Calculated properties

WC-type NbN by revTPSS => theoretical band gap 0.00 eV [expt.: NbN (Fm-3m): band gap 0 eV (a metal, no gap)]
cubic K₂SnBr₆, -1.5% biaxial strain in the (110) plane by PBEsol => theoretical E_g (direct) 1.081 eV
Cd₄SSe₂Te [P3m1, no. 156], +1.5% biaxial strain in the (0001) plane by PBE => volume 30.6 A^3/atom
InB₂As₃ [P3̄m1, no. 164], at 4.5 GPa by PBE+D3(BJ) => cell parameter a 3.328 Å, lattice parameter c 20.21 Å, volumetric mass density 6.190 g/cc, avg. NN distance r_NN 2.108 Å, average distance from the In site to its first coordination shell 2.357 Å
CdCrS₂ [R3m, no. 160] by PET-OMat-S (machine-learned potential) => compression modulus 58 GPa
Cd₂HgSeTe₂ [P3m1, no. 156] by revPBE+D3(BJ) (remark: without LO-TO splitting) => ω_max(Γ) 181 cm⁻¹
MnFe₂NiB₂ [Fmm2, no. 42], +1.8% shear strain between [100] and [010] by PBEsol => net magnetization 0.91 μB per atom
rock-salt HgTe [Fm-3m] by optB88-vdW => longitudinal sound velocity v_l (polycrystalline) 2.778 km s⁻¹, S-wave velocity of the polycrystalline material 1.294 km s⁻¹, Debye temperature from elastic constants 141.3 K [expt.: HgTe (F-43m): longitudinal speed of sound 2.76 km/s (298 K), Debye temperature 147 K]
2H-AgInO₂ by PBE => theoretical E_g (direct) 0.907 eV [expt.: AgInO2 (3-layer polytype, R-3m): smallest direct gap 3.0 eV (powder, diffuse reflectance)]
HfTi₂NbN₄ [P2/m, no. 10] by PET-OMat-S (machine-learned potential) (remark: without LO-TO splitting) => ω_max(Γ) 548 cm⁻¹
VNbO₄ [Cmmm, no. 65], -1.6% biaxial strain in the (001) plane by PBEsol => cell parameter a 6.464 Å, lattice parameter b 6.554 Å, lattice parameter c 3.003 Å, volumetric mass density 5.425 g/cc, avg. NN distance r_NN 1.959 Å, min. Nb–1NN distance 1.971 Å
Co₂B [I4/mcm, no. 140] by LDA => electron spin polarization in an energy window around E_F -46.09 %, maximum spin magnetic moment on a single atom 0.713 μ_B [expt.: ordered moment 0.8 μB (tetragonal CuAl2-type, for Co)]
hexagonal ZnTe [P6₃mc, no. 186] by optB88-vdW => volume 30.0 A^3/atom [expt.: volume 27.59 Å³/atom (diffraction)]
LiCu3O2 [R-3m] by SevenNet-l3i5 (machine-learned potential) => volume 13.0 A^3/atom
NiSb [Fm3̄m, no. 225] by PW91 => density of states N(E) averaged over approximately E_F ± 0.2 eV 0.657 states/eV per atom, mean carrier speed at the Fermi energy 8.630 10⁵ m/s, energy per atom referenced to the P63/mmc structure 260.8 meV per atom
W2Rh2C [R-3m], -2.25% biaxial strain in the (0001) plane, other dimensions held by PBEsol => density of states N(E) averaged over approximately E_F ± 0.2 eV 0.696 states/eV per atom, energy difference ΔE with respect to the unstrained lattice 29.18 meV per atom, average in-plane normal stress (+ tensile, − compressive) -17.20 GPa
Hf₂SnS₃Se₃, 2D form, +3% biaxial strain in its plane by r2SCAN => ionisation energy 6.52 eV
NiIn₃ [Immm, no. 71] by LDA (remark: doubtful) => mean carrier speed at the Fermi energy 8.622 10⁵ m/s
CuCdSi [Fmmm, no. 69] by PBEsol => E_form 0.17 eV atom⁻¹
In5AsSb4 [Imm2] by PBE => volumetric mass density 5.380 g/cc, avg. NN distance r_NN 2.799 Å, cell parameter a 4.643 Å, lattice parameter b 23.16 Å, lattice parameter c 6.523 Å, average nearest-neighbor distance at the 4-coordinate In site 2.836 Å
LuTaO4 [P-4m2] by PBE (remark: doubtful: it includes the strain energy of another functional's geometry) => E_form -2.97 eV atom⁻¹
Ag₂CuIn [P3m1, no. 156], at 2.5 GPa by PBEsol (remark: doubtful: the k-mesh, or the interpolation on it, may be too coarse) => density of states N(E) averaged over approximately E_F ± 0.2 eV 0.243 states/eV per atom, mean carrier speed at the Fermi energy 10.62 10⁵ m/s
Hg3S2Se [P3m1] by r2SCAN0+D4 => theoretical E_g (direct) 0.646 eV
In₈Se₇S [Cm, no. 8] by PBE+D3(BJ) => E_form -0.49 eV atom⁻¹
Mn₂FeCo [Pmmm, no. 47] by PBE (remark: doubtful: it includes the strain energy of another functional's geometry) => E_form 0.13 eV atom⁻¹
CsCl-type RbBr by r2SCAN => theoretical E_g (direct) 4.966 eV [expt.: RbBr (rocksalt, Fm-3m): band gap 7.4 eV]
Mg₅Zn₂O₇ [C2/m, no. 12], +3% uniaxial strain along [010] by PBEsol => softest optical mode frequency at q = 0 (negative if unstable) 147.9 cm⁻¹, mean clamped-ion dielectric constant 3.792, long-wavelength refractive index n_∞ averaged over polarisation directions 1.947
PtGe [I4̄m2, no. 119] by PET-OMAD-S (machine-learned potential) => volume 16.7 A^3/atom [expt.: PtGe (Pnma): volume 16.14 Å³/atom (diffraction)]
RuCo6Ni [Pm], -2.25% uniaxial strain along [001] by PBEsol => density of states N(E) averaged over approximately E_F ± 0.2 eV 1.378 states/eV per atom, electron spin polarization in an energy window around E_F -33.20 %, maximum spin magnetic moment on a single atom 1.642 μ_B, longitudinal stress in uniaxial tension (+) or compression (−) -9.001 GPa
KFeZn₃F₉ [P6̄c2, no. 188] by PBE+U => volume 18.3 A^3/atom
Zr₂Ir [I4/mcm, no. 140], -0.5% biaxial strain in the (001) plane by LDA => volume 19.1 A^3/atom
α-quartz SiO₂ [P3₁21, no. 152], +3% biaxial strain in the (11-20) plane by HSE03 => theoretical band gap 6.98 eV [expt.: unstrained SiO2 (quartz, P3121): band gap 9.0 eV (approximate)]